We ran LDA on hcp hafnium metal and found that its DOS within ~0.2 eV of EF is 0.825 states/eV per atom, its orientationally averaged unscreened plasma frequency is 4.225 eV, its intraband plasma frequency ωp (E ∥ ab) is 4.141 eV, its Drude plasma energy ħω_p along the c axis is 4.388 eV, its direction-averaged ρλ is 13.57 10⁻¹⁶ Ω m² and its in-plane ρ0 × λ (⊥ c) is 15.11 10⁻¹⁶ Ω m².
We ran CHGNet 0.3.0 (machine-learned potential) on elpasolite ScNaK2F6 and found that its aggregate compressional wave velocity VP is 4.648 km/s, its transverse sound velocity vt of the polycrystalline aggregate is 2.449 km/s and its elastic-constant Debye temperature TD is 324.0 K.
We ran PBEsol on Pt2Si (diplatinum silicide) in I4/mmm (P = 7.5 GPa) and found that its average volume per atom is 15 A^3/atom. Experiment gives Pt2Si (I4/mmm) at ambient pressure a volume of 15.49 Å³/atom (diffraction).
When Al2GaAs3 in I-4m2 is calculated with PBE+D3(BJ), the average volume per atom is 23 A^3/atom.
We ran PBEsol on AlCuTa2 in P4/mmm and found that its resistivity ρ at 300 K is 28 μΩ cm.
We ran r²SCAN on TaZr2C3 in P-3m1 and found that its DOS within ~0.2 eV of EF is 0.233 states/eV per atom, its orientationally averaged unscreened plasma frequency is 5.205 eV, its intraband plasma frequency ωp (E ∥ ab) is 5.211 eV, its Drude plasma energy ħω_p along the c axis is 5.192 eV, its direction-averaged ρλ is 13.55 10⁻¹⁶ Ω m² and its in-plane ρ0 × λ (⊥ c) is 13.48 10⁻¹⁶ Ω m².
We ran PBEsol on AuAg in P4/mmm (remark: without LO-TO splitting) and found that its highest-frequency Γ mode without LO–TO splitting is 166 cm^-1.
When Na2O (sodium monoxide) in Fm-3m is calculated with PBEsol, the average volume per atom is 14 A^3/atom. In experiments on Na2O (Fm-3m), the volume is 14.25 Å³/atom (diffraction).
We ran PET-MAD-S 1.6 (machine-learned potential) on rhombohedral barium titanium oxide (+3% axial strain in the [0001] direction) and found that its average volume per atom is 13 A^3/atom. In the lab, unstrained BaTiO3 (R3m) shows a volume of 12.83 Å³/atom (diffraction).
When Al3SbAs2 in I-4m2 is calculated with LDA, the average volume per atom is 24 A^3/atom.
We ran PET-OMAD-S (machine-learned potential) on GaAlN2 in I-42d and found that its Hill shear modulus is 106.7 GPa, its Young's modulus (Voigt–Reuss–Hill average) is 269.2 GPa, its C11 is 271.7 GPa, its C12 is 145.4 GPa, its C13 is 145.3 GPa and its C33 is 275.2 GPa.
We ran r²SCAN on B2 ZnY and found that its resistivity ρ at 300 K is 40 μΩ cm. In the lab, ZnY (Pm-3m) shows a resistivity of 30 μΩ cm (β' (ordered beta-brass type), single crystal, 298 K, approximate value).